First-principles data

## SnSi5 (I-4m2), +3% uniaxial strain along [001], other dimensions held
PBEsol results
calculated smallest direct gap: 0.337 eV

## ZnTlF₃ (Pm-3m)
DD-RSH-CAM results
calculated smallest direct gap: 6.701 eV

## Li2InGaSe4 (I-4)
PBEsol results
calculated smallest direct gap: 1.845 eV

## B₂NP (P-4m2), uniaxially strained by +2% along [001]
r²SCAN results
calculated smallest direct gap: 0.770 eV

## Zn₂SnMg₂Te₅ (Imm2)
PBEsol+SOC results
calculated smallest direct gap: 1.313 eV

## BaAuNaTeSe (P2), uniaxially strained by -2.4% along [010]
HSE06 results
calculated smallest direct gap: 3.072 eV

## CdCs₂O₂ (I4/mmm)
DD-RSH-CAM results
calculated smallest direct gap: 4.641 eV

## Sr₄As₂ClBr (P2/m), +2% biaxial strain in (100), no Poisson relaxation
PBEsol results
calculated smallest direct gap: 1.280 eV

## AlB4N5 (Imm2), at 6 GPa
TPSS results
calculated smallest direct gap: 3.334 eV

## MgLiN (Pnma)
LDA results
calculated smallest direct gap: 2.365 eV
measured: MgLiN (alloy, Fm-3m): band gap 3.3 eV

## Sb₂S₂Te (C2/m)
DD-RSH-CAM results
calculated smallest direct gap: 1.216 eV

## 4H-SiC, +1% biaxial strain in (10-10), no Poisson relaxation
HSE06 results
calculated smallest direct gap: 4.351 eV
measured: unstrained SiC (cubic, F-43m): smallest direct gap 6.0 eV (300 K)